crystal	symmetry	case	method	remark	ω_max(Γ) [cm⁻¹]	measured
SrInAlTeSe3	Aem2	-	DFT (PBEsol)	without LO-TO splitting	363	-
NbCr2C2N	No. 38	cell parameters taken from NbW2C2N	HSE06 hybrid DFT	without LO-TO splitting	573	-
V3Se	No. 223	-	r2SCAN meta-GGA	without LO-TO splitting	321	-
ZrSiCSn	No. 156	-	r2SCAN meta-GGA	without LO-TO splitting	864	-
CdHgSTe	R3m	-	Stillinger-Weber (force field)	without LO-TO splitting	349	-
Zn2Cd2SSe2Te	No. 38	-	r2SCAN meta-GGA	without LO-TO splitting	253	-
Ga3AlP2Sb2	No. 25	-	MACE-MPA-0 (machine-learned potential)	without LO-TO splitting	380	-
K2CaCl4	No. 12	+2% biaxial strain in (010), no Poisson relaxation	r2SCAN meta-GGA	without LO-TO splitting	235	-
Cu2Sb-type manganese aluminum germanide	-	(110) in-plane biaxial strain of +2%	r2SCAN meta-GGA	without LO-TO splitting	320	-
AgCu2SbTe4	I-42m	-	DFT-LDA	without LO-TO splitting	194	-
NiAs-type barium monoxide	No. 194	+2.4% strain along the [1-100] axis, no transverse cell relaxation	HSE06 hybrid DFT	without LO-TO splitting	427	unstrained BaO (Fm-3m): highest zone-centre phonon 146 cm⁻¹ (infrared TO mode)
PbCdSTe	No. 8	-	PET-MAD-S 1.6 (machine-learned potential)	without LO-TO splitting	224	-
SrCuO2	No. 63	+2.4% shear deformation between [010] and [001]	PET-OMat-S (machine-learned potential)	without LO-TO splitting	555	unstrained SrCuO2 (Cmcm): highest zone-centre phonon 580 cm⁻¹ (single crystal, polarized far-infrared reflectivity fit)
RhSn2	No. 140	(001) in-plane biaxial strain of -1%	HISS	without LO-TO splitting	244	-
MgRhZnGa	No. 216	-	HSE06 hybrid DFT	without LO-TO splitting	291	-
RuCo3Al4	P4/mmm	-	PET-OMat-S (machine-learned potential)	without LO-TO splitting	393	-
AuAgCl6	No. 148	(0001) in-plane biaxial strain of -1.5%	HSE06 hybrid DFT	without LO-TO splitting	330	-
PdAl2	No. 225	+3.6% biaxial strain in (001), no Poisson relaxation	r2SCAN meta-GGA	without LO-TO splitting	264	-
CrAu5	No. 123	-	r2SCAN meta-GGA	not the ground state; without LO-TO splitting	210	-
Hf2ZrSeTe5	No. 156	-	r2SCAN+D3(BJ)	without LO-TO splitting	227	-
wurtzite indium(III) arsenide	-	under uniaxial strain of +2% in the [11-20] direction	PET-MAD-S 1.6 (machine-learned potential)	without LO-TO splitting	207	InAs (P63mc): highest zone-centre phonon 217.2 cm⁻¹ (nanostructure, 78 K, Raman scattering)
BaO3	No. 41	under 5 GPa	HSE06 hybrid DFT	without LO-TO splitting	987	-
Ti2Pb	P63/mmc	-	PET-OMat-S (machine-learned potential)	without LO-TO splitting	249	-
BeAg2GeS4	No. 121	cell parameters taken from BeAg2SnS4	DFT (PBEsol)	without LO-TO splitting	496	-